{"compound": "antifluorite Li2Se", "space_group": "Fm-3m", "method": "DFT-r2SCAN", "remark": "without LO-TO splitting", "top optical phonon [cm-1]": 348}
{"compound": "Bi2ScSbTe6", "space_group": "R3m, #160", "method": "PBE+D3(BJ)", "volume [Å³/atom]": 31.9}
{"compound": "ordered Ge0.5Sn0.5Se2", "system": "ultrathin sheet, both in-plane lattice constants changed by +2.4%", "method": "DFT (LDA)", "calculated smallest direct gap [eV]": 0.437}
{"compound": "S", "space_group": "P3221, #154", "system": "-0.75% biaxial strain parallel to (0001)", "method": "PBEsol+D3", "remark": "without LO-TO splitting", "top optical phonon [cm-1]": 489, "expt.": "unstrained S (Fddd): highest zone-centre phonon = 477 cm⁻¹ (the highest of the modes with A_g symmetry, below 20 K, by vibrational spectroscopy)"}
{"compound": "marcasite-type FeSe2", "space_group": "Pnnm", "method": "DFT-PBEsol", "remark": "doubtful", "volume [Å³/atom]": 16.0, "expt.": "volume = 16.48 Å³/atom (50 K, diffraction)"}
{"compound": "Zr2LaNaO6", "space_group": "Cm, #8", "method": "DFT (LDA)", "density [g/cm³]": 5.403, "mean distance to the nearest neighbour [Å]": 2.107, "lattice constant a [Å]": 5.776, "lattice constant b [Å]": 5.701, "lattice constant c [Å]": 8.221, "β of the conventional cell [°]": 90.23}
{"compound": "CrY2CaO6", "space_group": "R-3, #148", "system": "at 12 GPa", "method": "PET-OMat-S (machine-learned potential)", "volume [Å³/atom]": 11.9}
{"compound": "ordered SnS0.5Se1.5", "space_group": "P-3m1, #164", "method": "DFT (LDA)", "density of states within about 0.4 eV of the Fermi level [states/eV per atom]": 0.412}